DFT results

Ge5Si9 (R3m), +1% biaxial strain in the (10-10) plane; DFT (PBEsol); E_strain: 2.316 meV atom⁻¹; average in-plane stress (tensile positive): 1.783 GPa
Zn3CdBr8, sheet; DFT (PBEsol); ionisation energy: 6.98 eV
CaPb3I8, ultrathin sheet, +1.5% biaxial strain in its plane; r2SCAN+rVV10; calculated E_gap: 3.11 eV
MgCdSn2O6 (R3), +1.5% biaxial strain in the (11-20) plane; DFT (PBE); E_strain: 3.506 meV atom⁻¹; average in-plane stress (tensile positive): 3.089 GPa
Hf2TiC2N (I4mm); PET-MAD-S 1.6 (machine-learned potential); volume per atom: 11.5 A^3/atom
SrSc2ZrO6 (R32); DFT (PBEsol); theoretical density: 4.831 g cm⁻³; mean distance to the closest neighbouring atom: 2.043 angstrom; unit-cell parameter a: 5.626 angstrom; cell length c: 13.72 angstrom; mean Sc-site bond distance (CN = 6): 2.090 angstrom
ordered Ga0.75Al0.25As (Cc); DFT (PBEsol); volume per atom: 23.0 A^3/atom
Cs2LiSbBr6 (P4/mmm); DFT (PBEsol) (remark: doubtful: it includes the strain energy of another functional's geometry); ΔE_f: -1.40 eV/atom
PtPdTe2S2 (Pm), +1.6% biaxial strain in the (001) plane; rev-vdW-DF2; calculated E_gap: 0.00 eV
Li2Ag4ZnPb (R-3m); DFT (PBEsol); mean density of states in a window of roughly ±0.2 eV centred on E_F: 0.277 states/eV per atom
SiO2 (C2), at 5 GPa; DFT (PBE); volume per atom: 15.8 A^3/atom [measured: SiO2 (P3221) at ambient pressure: volume = 12.58 Å³/atom (298 K, diffraction)]
MnFe2Co (Cmmm); DFT (PBEsol); unit-cell parameter a: 2.763 angstrom; b: 3.950 angstrom; cell length c: 7.932 angstrom; theoretical density: 8.654 g cm⁻³; mean distance to the closest neighbouring atom: 2.410 angstrom; shortest Fe–neighbor distance in the first coordination shell: 2.410 angstrom
WSe3 (P4/ncc), -3% biaxial strain in the (001) plane, other dimensions held; DFT (PBEsol) (remark: doubtful: the gap is so narrow that the bands may be crossed or inverted); calculated direct band gap: 0.157 eV
ordered Mg0.25Zn0.75O (P3m1), -3.6% biaxial strain in the (0001) plane, other dimensions held; RPBE (remark: doubtful: the differences between the cells may be largely numerical noise or rounding); harmonic average of the effective mass of holes over crystal directions: 0.906 m_e
Y2Sc2AlN5 (Cm); PET-OMat-S (machine-learned potential) (remark: without LO-TO splitting); highest Γ-point phonon frequency: 591 1/cm
1T-SnSe2 (P-3m1), at 2 GPa; PBE+D3(BJ); volume per atom: 24.3 A^3/atom [measured: SnSe2 (P-3m1) at ambient pressure: volume = 25.64 Å³/atom (diffraction)]
cubic BaZrO3; vdW-DF2; volume per atom: 16.0 A^3/atom [measured: volume = 14.73 Å³/atom (diffraction)]
Li4TiO4 (Cmcm); DFT-LDA (remark: doubtful); m_e*: 4.13 m_e
tetragonal PbTiO3 (P4mm), +2.4% biaxial strain in the (100) plane; DFT (PBEsol); E_strain: 5.885 meV atom⁻¹; average in-plane stress (tensile positive): 3.223 GPa
BaCaHf2O6 (Fm-3m), on the lattice of BaCaTi2O6; HSE03; calculated E_gap: 5.21 eV
ordered BaSi1.5Ge0.5 (Imm2), +3% uniaxial strain along [010]; PET-OMat-S (machine-learned potential); volume per atom: 26.9 A^3/atom
Mo4FeS8 (F-43m); DFT (PBEsol); total magnetic moment per atom: 0.24 μB/atom
In2Ga3P2As3 (Cm); MACE-MPA-0 (machine-learned potential); ΔE_f: -0.31 eV/atom
PtSnS4, sheet; AM05; calculated E_gap: 1.22 eV